First-principles data

NaCuS in P4/nmm
functional: PBEsol
bulk modulus: 55 GPa

Hg5S2Se2Te in R3m
functional: PET-OMat-S+D3(BJ) (machine-learned potential)
bulk modulus: 47 GPa

NbVC in P3m1
functional: MACE-MPA-0 (machine-learned potential)
bulk modulus: 228 GPa

tetragonal WO3 in P4/nmm
functional: PBE
bulk modulus: 153 GPa
experiment: WO3 (P21/c): bulk modulus = 27 GPa

fluorite-type LuH2 in Fm-3m
functional: LDA
bulk modulus: 105 GPa

KLaNb2O6 in P4/mmm
functional: MACE-MPA-0 (machine-learned potential)
bulk modulus: 176 GPa

trigonal Te in P3121
functional: PBEsol
bulk modulus: 37 GPa
experiment: bulk modulus = 22 GPa (trigonal)

Bi2Sb2STe5 in C2/m
functional: MACE-MPA-0+D3(BJ) (machine-learned potential)
bulk modulus: 34 GPa

Fe3Co2Ni in P4/mmm
functional: MEAM (force field)
bulk modulus: 201 GPa

MgZn5S3Se3 in P3m1
functional: PET-MAD-S 1.6 (machine-learned potential)
bulk modulus: 65 GPa

Li2BiNbO6 in R-3
functional: SevenNet-0 (machine-learned potential)
bulk modulus: 93 GPa

Sc4Ti3O12 in R-3
functional: SevenNet-l3i5 (machine-learned potential)
bulk modulus: 177 GPa

NaTiNI in R3m
functional: PET-OMat-S (machine-learned potential)
bulk modulus: 59 GPa

MgSiAs2 in Pna21
functional: PET-OMAD-S (machine-learned potential)
bulk modulus: 59 GPa

ScInGa2O6 in R3
functional: PBEsol
bulk modulus: 194 GPa

BaSrHfTiO6 in P4/mmm
functional: MACE-MPA-0+D3(BJ) (machine-learned potential)
bulk modulus: 171 GPa

CsPbClI2 in P4/mmm
functional: MACE-MPA-0 (machine-learned potential)
bulk modulus: 17 GPa

pyrochlore Lu2Ge2O7 in Fd-3m
functional: MACE-MPA-0 (machine-learned potential)
bulk modulus: 206 GPa

rock salt ZrN in Fm-3m
functional: PBEsol
bulk modulus: 272 GPa
experiment: bulk modulus = 248 GPa

GeZrN2 in R-3m
functional: SevenNet-l3i5 (machine-learned potential)
bulk modulus: 186 GPa

Sr2AlNbO6 in P4/mmm
functional: PBE
bulk modulus: 163 GPa

B3 MgS
functional: r2SCAN+D4
bulk modulus: 62 GPa
experiment: MgS (Fm-3m): bulk modulus = 78.9 GPa (powder, high-pressure equation of state)

CdZnSSe in R3m
functional: RPBE
bulk modulus: 51 GPa

ordered AlSe0.5S0.5 in R3m
functional: SevenNet-l3i5+D3(BJ) (machine-learned potential)
bulk modulus: 23 GPa